Calculated properties

GGA-PBEsol gives InAgAuNi (No. 216) a formation energy of -0.04 eV/atom. DFT-LDA predicts that CuNaC₂ (No. 123) (remark: doubtful: it includes the strain energy of another functional's geometry) has a formation energy of 0.49 eV/atom. SevenNet-l3i5 (machine-learned potential) gives Zn2Hg2S3Te (Pmmm) a formation energy of -0.11 eV/atom. PET-OMat-S (machine-learned potential) predicts that Ti4VC2N3 (R3m) has a formation energy of -1.28 eV/atom. SevenNet-l3i5 (machine-learned potential) gives L12 Pt₃Pu a formation energy of -0.52 eV/atom. Experiment gives it a formation enthalpy of -219 kJ/mol (298 K, Knudsen effusion mass spectrometry). r²SCAN predicts that Sc₃La₅Sb₈ (No. 166) has a formation energy of -1.33 eV/atom. GGA-PBEsol predicts that Ti8V (I4/mmm) has a formation energy of 0.10 eV/atom. GGA-PBEsol predicts that RuCo3Cu (R3m) has a formation energy of 0.17 eV/atom. PET-OMat-S (machine-learned potential) gives GaSn₂Ti₃Zr₃ (No. 189) a formation energy of -0.48 eV/atom. r²SCAN predicts that CuFeCo₁₀ (No. 8) (remark: doubtful: it includes the strain energy of another functional's geometry) has a formation energy of 0.05 eV/atom. BEEF-vdW gives InAg₂ZnLa₄ (No. 166) a formation energy of -0.35 eV/atom. DFT-LDA predicts that Sc2CuAl3 (P3m1) has a formation energy of -0.48 eV/atom. DFT-LDA gives Pt₈SbP₂ (No. 12) (remark: doubtful: it includes the strain energy of another functional's geometry) a formation energy of -0.26 eV/atom. r2SCAN+rVV10 predicts that AlScTe₃ (No. 36) (remark: doubtful: it includes the strain energy of another functional's geometry) has a formation energy of -0.99 eV/atom. r²SCAN gives Cs2N2F (C2/m) a formation energy of -1.28 eV/atom. r²SCAN gives Ni₃Hf (No. 59) a formation energy of -0.44 eV/atom. As measured, Ni3Hf (P63/mmc) has a formation enthalpy of -200 kJ/mol, or -0.52 eV per atom.